GdMgPd (P-62m): theory against experiment

Volume: calculated: r2SCAN 22.02 Å³/atom; PBE 22.39 Å³/atom | experiment: 21.88 Å³/atom (diffraction)